Calculated properties

formula; space group; case; experiment; theory; theoretical lowest direct bandgap [eV]
In2AlP2As; I-4m2; -; -; LAK; 1.919
ZnO; F-43m; -1.2% uniaxial strain along [110]; unstrained ZnO (zinc blende, F-43m): band gap = 3.27 eV; DFT (PBEsol); 0.594
Ga4SbAs3; P-43m; -; GaAs0.75Sb0.25 (alloy, F-43m): band gap = 1.08 eV (film, 300 K, photoemission); HSE06 hybrid DFT; 0.813
ordered In0.25Al0.75Sb; P-43m; -; -; HSE06@PBE; 1.492
TiNiGe half-Heusler; -; at 6 GPa; -; AM05; 1.485
brucite-type H2CdO2; -; -2.4% biaxial strain in the (0001) plane; -; GW (G0W0 from PBE); 3.907
rock-salt BaS; -; at 1.5 GPa; BaS (NaCl structure, Fm-3m) at ambient pressure: smallest direct gap = 3.94 eV (2 K, at X); GW (G0W0 from PBE); 3.530
ScInAlN3; P3m1; -; -; LDA (VWN); 2.138
cubic BP; -; at 5 GPa; BP (F-43m): smallest direct gap = 4.25 eV (film, photo- and electroreflectance); GW (G0W0 from PBE); 4.381
CaMg2Bi2; P-3m1; at 2 GPa; -; DFT-LDA; 0.862
CuAu-ordered Ga0.5Al0.5N; -; +0.8% biaxial strain in the (001) plane; -; HSE06 hybrid DFT; 4.139
C; Fd-3m; at 5 GPa; C (diamond, Fd-3m) at ambient pressure: smallest direct gap = 7.02 eV (single crystal, 295 K, reflectance); HSE06@PBE; 6.986
α-BeSO4; -; -; -; HSE06@PBE; 9.238
rutile SnO2; -; at 3 GPa; SnO2 (rutile, P42/mnm) at ambient pressure: band gap = 3.7 eV (0 K); DFT (PBE); 1.135
ordered AlAs0.5Sb0.5; P-4m2; +2.4% uniaxial strain along [001], other dimensions held; -; DFT (PBEsol); 0.590
antifluorite Li2S; -; +2.4% biaxial strain in the (111) plane, other dimensions held; -; DFT (PBE); 4.074